Within hybrid DFT (HSE06), orthorhombic Rh₃TiZr₂ [Immm] is found to have a computed E_gap of 0.0 eV. Mg2CdSe3 [Cc] was studied in hybrid DFT (HSE06), where its computed E_gap equals 2.9 eV. Within DSH, C substituting for N in KTaN2 [I-42d] (1 in 16) (remark: doubtful) is found to have a computed widest band gap in the vicinity of the Fermi level of 1.786 eV. Experimentally, undoped KTaN2 (Pbca) has a band gap of 2.5 eV (powder, diffuse reflectance). δ-lithium aluminium oxide was studied in hybrid DFT (HSE06), where its computed widest band gap in the vicinity of the Fermi level equals 8.139 eV and its computed gap between the highest occupied and lowest unoccupied levels equals 8.139 eV. Cr at the Mo position (Cr_Mo) (site 2 of 2) in orthorhombic TaMo₂VS₈ [Pmm2] (1 in every 4 substituted) was studied in rVV10, where its substitution energy equals 0.7 eV. orthorhombic Cd₃ZnSe₄ [Amm2] was studied in PET-MAD-S 1.6 (machine-learned potential), where its excess enthalpy over a mechanical mixture of P42/mnm ZnSe and P42/mnm CdSe equals 12.76 meV atom⁻¹. Se at the S position (SeS) in tetragonal Ag₂BeGeS₄ [I-4] (Se doping level: 3.12%) was studied in TPSSh, where its computed widest band gap in the vicinity of the Fermi level equals 2.395 eV and its computed gap between the highest occupied and lowest unoccupied levels equals 2.395 eV. The (010) surface plane of monoclinic Hf₂Y₂N₃ [C2/m] (5.0 Å slab) was studied in HISS, where its DOS within ~0.2 eV of E_F equals 0.552 states/eV per atom. A neutral S-site vacancy (VS) (3-fold site) in orthorhombic AlInS₂ [Pnma] (supercell of 32 atoms) was studied in hybrid DFT (HSE06), where its computed widest band gap in the vicinity of the Fermi level equals 0.886 eV and its computed gap between the highest occupied and lowest unoccupied levels equals 0.886 eV. A neutral Ta-on-Ni antisite in TaCo2Ni [P4/mmm] (32-atom cell, from the pure elements) was studied in DFT (r2SCAN), where its E_form equals 2.1 eV. Within DFT (r2SCAN), a neutral vanadium interstitial in rhombohedral CoRuVSi₃ [R3m] (supercell of 24 atoms) is found to have a DOS within ~0.4 eV of E_F of 0.451 states/eV per atom. Within vdW-DF-C09, a neutral H interstitial in Ca4La2As3O2 [I4/mmm] (44-atom cell) (remark: doubtful) is found to have a DOS within ~0.4 eV of E_F of 0.206 states/eV per atom. Within AM05, a neutral interstitial H atom (Hᵢ) in monoclinic InSeS [P2₁/c] (24-atom supercell, referenced to the pure elements) (remark: doubtful: it includes the strain energy of another functional's geometry) is found to have an E_form of 0.4 eV. Be2Zn2Te3Se [Pm] was studied in PET-MAD-S 1.6+D3(BJ) (machine-learned potential), where its volume per atom equals 24 A^3/atom. Within vdW-DF2, the (001) surface plane of tetragonal CuTiSb [I4/mmm] (13.4 Å slab) is found to have a work function of 4.2 eV. Within DFT (r2SCAN), monoclinic AgCuPt₃Ti [Pm] is found to have a DOS within ~0.4 eV of E_F of 0.409 states/eV per atom and an excess enthalpy over a mechanical mixture of Cmmm TiPt₃Ag₂ and Cmmm TiPt₃Cu₂ of 21.11 meV atom⁻¹.